crystal & space group & theory & remark & ΔHf [eV per atom] & measured \\
\hline
Y2VPO8 & I-4m2 & r²SCAN & - & -3.30 & - \\
Al4N3P & Pmm2 & r²SCAN & - & -1.18 & - \\
monoclinic Al8P3As4Sb & Pm & PET-OMAD-S (machine-learned potential) & - & -0.42 & - \\
tetragonal Ta2Ni4Al5Ge & I4/mmm & HSE06 & - & -0.52 & - \\
Au3Cu2 & C2/m & PBEsol & - & -0.03 & - \\
EuAg4Sb2 & R-3m & r²SCAN & - & -0.37 & - \\
orthorhombic Ti3W3Si4 & Amm2 & PBEsol & - & -0.58 & - \\
cubic InAuSn & F-43m & r2SCAN+rVV10 & - & -0.20 & - \\
beta1-Cu3Al & - & rSCAN & doubtful: it includes the strain energy of another functional's geometry & -0.17 & Cu3Al (phase not stated): formation enthalpy = -16.8 kcal/mol (298 K) \\
LaTi2Zn & P4/mmm & PBEsol & - & 0.09 & - \\
changchengite (IrBiS) & - & PBEsol & - & -0.32 & - \\
tetragonal PtAl & P4/nmm & r2SCAN+SOC & - & -0.98 & PtAl (P213): formation enthalpy = -199.9 kJ/mol (quoted from the de Boer and Pretorius compilations) \\
monoclinic Nb2WMoC4 & Cm & SOGGA11 & - & -0.39 & - \\
tetragonal Ir3Si & P4/mmm & LDA & - & -0.18 & Ir3Si (I4/mcm): formation enthalpy = -36.7 kcal/mol (298 K) \\
orthorhombic Ga3AlPAs3 & Pmm2 & r2SCAN+D3(BJ) & doubtful: it includes the strain energy of another functional's geometry & -0.50 & - \\
rhombohedral Y3C & R-3m & PBEsol & - & -0.19 & - \\
SnPbSi2 & R3m & SCAN+rVV10 & doubtful: it includes the strain energy of another functional's geometry & 0.29 & - \\
tetragonal Ba4Zn & I4/mmm & PBEsol & - & -0.05 & - \\
tetragonal BaScGaTe4 & P-42m & LDA & doubtful: it includes the strain energy of another functional's geometry & -0.96 & - \\
monoclinic Ba3Hf3Sb5P & Cm & HSE06 & - & -0.95 & - \\
tetragonal Cu2HgPbS4 & I-42m & PET-OMat-S (machine-learned potential) & - & -0.21 & - \\
trigonal Nb4CP2N & P-3m1 & PBEsol & - & -0.96 & - \\
tetragonal CdCu4 & I4/m & r2SCAN+SOC & doubtful: it includes the strain energy of another functional's geometry & 0.06 & - \\
cubic Ba4Te3O & Pm-3m & TPSS & doubtful: it includes the strain energy of another functional's geometry & -1.77 & - \\